Calculated properties

PET-OMat-S (machine-learned potential) run on Pd1 Ru1 (space group P4/mmm) finished: C44 = 156.2 GPa, Poisson's ratio (Voigt–Reuss–Hill average) = 0.279, speed of sound (longitudinal, polycrystalline) = 5.616 km s⁻¹, polycrystalline shear wave velocity = 3.108 km s⁻¹, Debye characteristic temperature from elastic data = 423.4 K
DFT-PBEsol run on N2 Sc1 Y1 (space group P4/mmm) finished: C44 = 141.6 GPa
MACE-MPA-0 (machine-learned potential) run on Al3 Ir1 Mn3 Sn1 (space group P-6m2) finished: C44 = 32.36 GPa
DFT-PBEsol run on ordered Sc₀.₇₅Ga₀.₂₅N (space group P4/mmm) finished: C44 = 157.6 GPa, Poisson's ratio (Voigt–Reuss–Hill average) = 0.212, speed of sound (longitudinal, polycrystalline) = 9.080 km s⁻¹, polycrystalline shear wave velocity = 5.488 km s⁻¹, Debye characteristic temperature from elastic data = 816.3 K
PET-OMat-S (machine-learned potential) run on Co3 Cu1 (space group P4/mmm) finished: C44 = 123.5 GPa, Poisson's ratio (Voigt–Reuss–Hill average) = 0.297, speed of sound (longitudinal, polycrystalline) = 5.559 km s⁻¹, polycrystalline shear wave velocity = 2.988 km s⁻¹, Debye characteristic temperature from elastic data = 445.1 K
DFT-PBE run on Co1 Pt1 Si1 (space group F-43m) finished: C44 = 55.80 GPa, Poisson's ratio (Voigt–Reuss–Hill average) = 0.338, speed of sound (longitudinal, polycrystalline) = 5.157 km s⁻¹, polycrystalline shear wave velocity = 2.552 km s⁻¹, Debye characteristic temperature from elastic data = 354.4 K
SevenNet-0 (machine-learned potential) run on CaZrO2F2 (space group R3m) finished: C44 = 67.16 GPa, Poisson's ratio (Voigt–Reuss–Hill average) = 0.307, speed of sound (longitudinal, polycrystalline) = 6.738 km s⁻¹, polycrystalline shear wave velocity = 3.559 km s⁻¹, Debye characteristic temperature from elastic data = 506.4 K
MACE-MPA-0 (machine-learned potential) run on Co3 Fe1 Mn1 Ni3 (space group P4mm) finished: C44 = 122.9 GPa, Poisson's ratio (Voigt–Reuss–Hill average) = 0.285, speed of sound (longitudinal, polycrystalline) = 5.719 km s⁻¹, polycrystalline shear wave velocity = 3.136 km s⁻¹, Debye characteristic temperature from elastic data = 464.1 K
DFT (LDA) run on delta-VN finished: C44 = 133.2 GPa, Poisson's ratio (Voigt–Reuss–Hill average) = 0.286, speed of sound (longitudinal, polycrystalline) = 9.690 km s⁻¹, polycrystalline shear wave velocity = 5.304 km s⁻¹, Debye characteristic temperature from elastic data = 868.1 K; vs lab value: Debye temperature 420 K (B1, calorimetric, computed per mole of metal atoms, not per mole of all atoms, low-temperature specific heat); VN (Fm-3m): Poisson's ratio 0.256 (film, VRH average of measured elastic constants); VN (cubic, Fm-3m): C44 138 GPa (epitaxial single-crystal film on MgO(001), 1.2 um thick, SAW velocity directional variation)
CHGNet 0.3.0 (machine-learned potential) run on Ca1 Zn5 (space group P6/mmm) finished: C44 = 15.53 GPa, Poisson's ratio (Voigt–Reuss–Hill average) = 0.372, speed of sound (longitudinal, polycrystalline) = 3.852 km s⁻¹, polycrystalline shear wave velocity = 1.740 km s⁻¹, Debye characteristic temperature from elastic data = 223.4 K
PET-OMat-S (machine-learned potential) run on Ge1 Mg1 N2 (space group R3m) finished: C44 = 55.80 GPa, Poisson's ratio (Voigt–Reuss–Hill average) = 0.265, speed of sound (longitudinal, polycrystalline) = 7.204 km s⁻¹, polycrystalline shear wave velocity = 4.077 km s⁻¹, Debye characteristic temperature from elastic data = 584.4 K
DFT-PBEsol run on Ag1 S3 V1 (space group R3c) (remark: doubtful) finished: C44 = 14.16 GPa, Poisson's ratio (Voigt–Reuss–Hill average) = 0.372, speed of sound (longitudinal, polycrystalline) = 4.689 km s⁻¹, polycrystalline shear wave velocity = 2.118 km s⁻¹, Debye characteristic temperature from elastic data = 272.1 K
DFT-PBEsol run on B2NP (space group R3m) finished: C44 = 179.6 GPa
EAM (force field) run on L10 NiFe finished: C44 = 102.0 GPa, Poisson's ratio (Voigt–Reuss–Hill average) = 0.331, speed of sound (longitudinal, polycrystalline) = 4.995 km s⁻¹, polycrystalline shear wave velocity = 2.512 km s⁻¹, Debye characteristic temperature from elastic data = 373.4 K; vs lab value: NiFe (alloy, Fm-3m): Debye temperature 419 K (from elastic constants, from low-temperature single-crystal elastic constants)
PET-OMat-S (machine-learned potential) run on Ba3SrSi8 (space group R32) finished: C44 = 25.24 GPa, Poisson's ratio (Voigt–Reuss–Hill average) = 0.286, speed of sound (longitudinal, polycrystalline) = 4.646 km s⁻¹, polycrystalline shear wave velocity = 2.542 km s⁻¹, Debye characteristic temperature from elastic data = 287.4 K
SevenNet-0 (machine-learned potential) run on Br3 H1 K4 (space group P4/mmm) finished: C44 = 6.45 GPa
DFT-PBEsol run on InGaAlSb3 (space group P3m1) (remark: doubtful) finished: C44 = 22.61 GPa, Poisson's ratio (Voigt–Reuss–Hill average) = 0.296, estimated Vickers hardness (empirical correlation) = 3.473 GPa, speed of sound (longitudinal, polycrystalline) = 3.912 km s⁻¹, polycrystalline shear wave velocity = 2.107 km s⁻¹, Debye characteristic temperature from elastic data = 223.4 K
DFT-r2SCAN run on CsCl-type LaHg finished: C44 = 23.50 GPa, Poisson's ratio (Voigt–Reuss–Hill average) = 0.363, speed of sound (longitudinal, polycrystalline) = 2.842 km s⁻¹, polycrystalline shear wave velocity = 1.316 km s⁻¹, Debye characteristic temperature from elastic data = 142.6 K
MACE-MPA-0 (machine-learned potential) run on Cd1 Hg1 Se1 Te1 (space group I-4m2) finished: C44 = 19.53 GPa, Poisson's ratio (Voigt–Reuss–Hill average) = 0.338, speed of sound (longitudinal, polycrystalline) = 2.903 km s⁻¹, polycrystalline shear wave velocity = 1.437 km s⁻¹, Debye characteristic temperature from elastic data = 148.6 K
PET-MAD-S 1.6 (machine-learned potential) run on Au2 Ge1 La2 Pb1 (space group P3m1) finished: C44 = 34.80 GPa, Poisson's ratio (Voigt–Reuss–Hill average) = 0.333, speed of sound (longitudinal, polycrystalline) = 3.136 km s⁻¹, polycrystalline shear wave velocity = 1.569 km s⁻¹, Debye characteristic temperature from elastic data = 177.4 K
PET-MAD-S 1.6 (machine-learned potential) run on NbMoN2 (space group P3m1) finished: C44 = 28.73 GPa
PET-OMat-S (machine-learned potential) run on As3 Ga4 In2 Sb3 (space group P3m1) finished: C44 = 22.98 GPa, Poisson's ratio (Voigt–Reuss–Hill average) = 0.259, estimated Vickers hardness (empirical correlation) = 4.037 GPa, speed of sound (longitudinal, polycrystalline) = 3.954 km s⁻¹, polycrystalline shear wave velocity = 2.254 km s⁻¹, Debye characteristic temperature from elastic data = 243.1 K
MACE-MPA-0 (machine-learned potential) run on Be6 Ca1 Cd1 S8 (space group P-42m) finished: C44 = 17.62 GPa, Poisson's ratio (Voigt–Reuss–Hill average) = 0.357, speed of sound (longitudinal, polycrystalline) = 6.105 km s⁻¹, polycrystalline shear wave velocity = 2.883 km s⁻¹, Debye characteristic temperature from elastic data = 370.9 K
MACE-MPA-0 (machine-learned potential) run on CrZr2N3 (space group I4/mmm) finished: C44 = 80.72 GPa, Poisson's ratio (Voigt–Reuss–Hill average) = 0.300, speed of sound (longitudinal, polycrystalline) = 7.454 km s⁻¹, polycrystalline shear wave velocity = 3.982 km s⁻¹, Debye characteristic temperature from elastic data = 589.1 K
DFT-PBE run on CsCl-type ScRu finished: C44 = 44.27 GPa, Poisson's ratio (Voigt–Reuss–Hill average) = 0.330, speed of sound (longitudinal, polycrystalline) = 5.429 km s⁻¹, polycrystalline shear wave velocity = 2.736 km s⁻¹, Debye characteristic temperature from elastic data = 358.1 K
MACE-MPA-0 (machine-learned potential) run on As1 Nb1 (space group I4₁md) finished: C44 = 93.51 GPa, Poisson's ratio (Voigt–Reuss–Hill average) = 0.270, speed of sound (longitudinal, polycrystalline) = 6.179 km s⁻¹, polycrystalline shear wave velocity = 3.470 km s⁻¹, Debye characteristic temperature from elastic data = 443.2 K; vs lab value: Debye temperature 450 K (Weyl semimetal phase, single crystal, calorimetric, thermal relaxation calorimetry)
DFT-r2SCAN run on Sn3S2Se (space group P-3m1), on the lattice of Cd3S2Se finished: C44 = 86.08 GPa, Poisson's ratio (Voigt–Reuss–Hill average) = 0.367, speed of sound (longitudinal, polycrystalline) = 4.865 km s⁻¹, polycrystalline shear wave velocity = 2.230 km s⁻¹, Debye characteristic temperature from elastic data = 270.5 K
SevenNet-l3i5 (machine-learned potential) run on Li2NbTaO6 (space group R-3) finished: C44 = 95.85 GPa, Poisson's ratio (Voigt–Reuss–Hill average) = 0.244, speed of sound (longitudinal, polycrystalline) = 6.593 km s⁻¹, polycrystalline shear wave velocity = 3.838 km s⁻¹, Debye characteristic temperature from elastic data = 569.4 K
SevenNet-l3i5+D3(BJ) (machine-learned potential) run on Br6 Ge1 Pb1 (space group P312) finished: C44 = 2.19 GPa, Poisson's ratio (Voigt–Reuss–Hill average) = 0.375
PET-MAD-S 1.6 (machine-learned potential) run on F1 K1 N2 W1 (space group P4/mmm) finished: C44 = 75.86 GPa, Poisson's ratio (Voigt–Reuss–Hill average) = 0.215, speed of sound (longitudinal, polycrystalline) = 6.688 km s⁻¹, polycrystalline shear wave velocity = 4.028 km s⁻¹, Debye characteristic temperature from elastic data = 561.5 K
PET-OMat-S (machine-learned potential) run on B2 Fe5 Ge1 (space group I4/mcm) finished: C44 = 116.9 GPa, Poisson's ratio (Voigt–Reuss–Hill average) = 0.267, speed of sound (longitudinal, polycrystalline) = 6.226 km s⁻¹, polycrystalline shear wave velocity = 3.511 km s⁻¹, Debye characteristic temperature from elastic data = 537.5 K
PET-OMat-S (machine-learned potential) run on RuCo2Ni2Si10 (space group R3m) finished: C44 = 49.11 GPa, Poisson's ratio (Voigt–Reuss–Hill average) = 0.361, speed of sound (longitudinal, polycrystalline) = 6.445 km s⁻¹, polycrystalline shear wave velocity = 3.003 km s⁻¹, Debye characteristic temperature from elastic data = 423.1 K